Compound & Symmetry & Case & Theory & Calculated band gap E$_{g}$ [eV] & observed \\
\hline
Ba$_{2}$CaF$_{6}$ & P-3m1 & - & HSE06@PBE & 8.6 & - \\
Zr$_{3}$CN$_{2}$ & Immm & (010) face, slab thickness = 4.6 Å & DFT (LDA) & 0.0 & - \\
GST (Ge$_{2}$Sb$_{2}$Te$_{5}$) & P-1 & (100) face, slab thickness = 10.2 Å & hybrid DFT (HSE06) & 0.4 & bulk Ge2Sb2Te5 (alloy, P-3m1): optical gap = 0.57 eV (optical measurement) \\
MgCd$_{2}$HgSe$_{4}$ & Cm & - & HSE06@PBE & 1.4 & - \\
MgZnO2 & R-3m & (10-10) surface, 3.5 Å film & DFT-PBE & 1.4 & MgZnO2 (alloy, P63mc): band gap = 4.5 eV (film) \\
tantalum monosulfide (TaS) & P-6m2 & (11-20) face, slab thickness = 8.2 Å & BLYP & 0.0 & - \\
HfVTe$_{4}$ & P2/m & 2D sheet, layer count 1 & PBE+D3(BJ) & 0.0 & - \\
CaMg$_{2}$Bi$_{2}$ & - & (11-20) thin film, thickness ~10 Å, As replacing the outermost Bi atoms & revTPSS & 0.8 & - \\